First-principles data

compound & symmetry & case & theory & remark & result & measured \\
\hline
Pd$_{8}$Te & I4/mmm, no. 139 & -1% [001] uniaxial strain & DFT-r2SCAN & without LO-TO splitting & highest zone-center phonon frequency 184 cm⁻¹ & - \\
CoAuIn$_{4}$ & P4/mmm, no. 123 & - & r2SCAN+rVV10 & - & formation energy -0.09 eV per atom & - \\
Ir$_{2}$RhTe$_{3}$S$_{6}$ & C2/m, no. 12 & - & DFT-r2SCAN & - & density of states within about 0.4 eV of the Fermi level 0.284 states/eV per atom; highest zone-centre vibration of the computed cell 381.4 cm⁻¹ & - \\
Re2FeSn3 & Cmmm & - & DFT-PBEsol & without LO-TO splitting & highest zone-center phonon frequency 235 cm⁻¹ & - \\
NaAg$_{2}$GaCl$_{6}$ & R3, no. 146 & - & DFT-r2SCAN & - & formation energy -1.18 eV per atom & - \\
L10 VPt & - & - & DFT-PBEsol & - & volume 13.8 Å³ per atom & volume 14.08 Å³/atom (diffraction) \\
RbCoF$_{6}$ & R$\bar{3}$m, no. 166 & constrained to the RbIrF$_{6}$ lattice & SCAN+rVV10 & - & net magnetic moment 0.25 μB per atom & - \\
Cd$_{3}$SbClI$_{2}$ & Pm, no. 6 & - & DFT-HSE06 & - & calculated band gap 1.35 eV & - \\
thortveitite-type indium disilicate & - & -2.4% [010] uniaxial strain & DFT-PBEsol & - & volume 11.9 Å³ per atom & unstrained In2Si2O7 (C2/m): volume 11.89 Å³/atom (300 K, diffraction) \\
In$_{2}$AlP$_{2}$As & P3m1, no. 156 & (0001)-plane biaxial strain: -3% & GFN1-xTB (tight binding) & - & energy relative to the unstrained cell 17.34 meV/atom; mean in-plane stress, positive in tension -3.850 GPa & - \\
Ta3Ge4Si2 & C222 & - & DFT-PBEsol & - & lowest optical phonon at the zone centre (negative if imaginary) 85.59 cm⁻¹; electron-phonon coupling constant λ 0.614; electrons' mean free path at 300 K 4.891 nm & - \\
LuMoO$_{4}$Br & P$\bar{1}$, no. 2 & +0.8% [001] uniaxial strain & DFT-PBEsol & - & energy relative to the unstrained cell 0.311 meV/atom; uniaxial stress, positive in tension 0.741 GPa & - \\
Cd$_{4}$Zn$_{4}$S$_{7}$Se & P3m1, no. 156 & - & DFT-r2SCAN & - & formation energy -0.86 eV per atom & - \\
YIn$_{2}$Te$_{2}$S$_{2}$ & Cm, no. 8 & - & BEEF-vdW & - & density of states within about 0.2 eV of the Fermi level 0.314 states/eV per atom & - \\
Ir$_{2}$AsPO$_{8}$ & Imm2, no. 44 & - & DFT-r2SCAN & - & mean distance from P to its 6 nearest neighbours 1.770 Å & - \\
Ga3AlPAs3 & Pmm2 & -1.5% biaxial strain in the (001) plane & DFT-PBEsol & - & lowest optical phonon at the zone centre (negative if imaginary) 65.68 cm⁻¹ & - \\
Cr$_{2}$Ni$_{3}$AuPd$_{2}$ & Fmmm, no. 69 & - & SevenNet-0 (machine-learned potential) & - & volume 13.4 Å³ per atom & - \\
BePb$_{3}$S$_{2}$Te$_{2}$ & R3m, no. 160 & - & DFT-r2SCAN & - & density 5.896 g/cm³; mean distance to the nearest neighbour 2.634 Å; lattice constant a 4.151 Å; lattice constant c 53.78 Å; mean distance from the Pb site to its 4 nearest neighbours 3.005 Å & - \\
WVSiGe3 & Amm2 & - & DFT-PBEsol & - & bulk modulus 179 GPa & - \\
GaAl5PAs5 & P3m1 & +2.4% biaxial strain in the (0001) plane, other dimensions held & DFT-r2SCAN & - & static dielectric constant 11.0 & - \\
AgRu$_{2}$ & I4/mcm, no. 140 & - & DFT-HSE06 & - & calculated band gap 0.00 eV & - \\
Hf$_{3}$TaPd$_{2}$Si$_{4}$ & Cm, no. 8 & - & DFT-PBEsol & - & calculated band gap 0.00 eV & - \\
TaTiRu$_{3}$ & Cmcm, no. 63 & - & PET-MAD-S 1.6 (machine-learned potential) & - & volume 15.0 Å³ per atom & - \\
SrRhZn & Imma, no. 74 & - & DFT-r2SCAN & - & density of states within about 0.2 eV of the Fermi level 0.438 states/eV per atom; Drude plasma energy (mean over directions) 3.354 eV; resistivity times mean free path, ρλ (mean over directions) 21.23 10⁻¹⁶ Ω m² & - \\
TiMoZnAl & Pmmm, no. 47 & - & SevenNet-0 (machine-learned potential) & - & shear modulus (Hill average) 33.35 GPa; Young's modulus (Hill average) 92.87 GPa; Poisson's ratio (Hill average) 0.392; longitudinal speed of sound in a polycrystal 5.394 km/s; transverse speed of sound in a polycrystal 2.270 km/s; elastic Debye temperature 308.9 K & - \\
MgY$_{2}$ScO & P4/mmm, no. 123 & - & DFT-PBEsol & - & lowest optical phonon at the zone centre (negative if imaginary) 116.8 cm⁻¹ & - \\
CuSiO$_{3}$ (copper metasilicate) & Pmma, no. 51 & - & HISS & not the ground state & calculated band gap 4.87 eV & CuSiO3 (dehydrated dioptase, R-3): band gap 3.52 eV (powder, 300 K, UV-VIS reflectance) \\
LiN3 & R-3m & - & DFT-r2SCAN & doubtful & hole mass (harmonic mean over directions) 2.024 m_e & - \\
Na$_{2}$ZnSiS$_{4}$ & I$\bar{4}$, no. 82 & - & DFT-PBEsol & - & volume 21.7 Å³ per atom & - \\
Zr$_{3}$Sn & Cmcm, no. 63 & - & DFT-HSE06 & - & volume 22.2 Å³ per atom & Zr3Sn (Pm-3n): volume 22.31 Å³/atom (diffraction) \\
Ga2Al2TeSe5 & Cm & - & rVV10 & - & mean electron effective mass 0.11 electron masses & - \\
Pd$_{5}$Ag & P4/mmm, no. 123 & - & DFT-r2SCAN & - & volume 15.3 Å³ per atom & - \\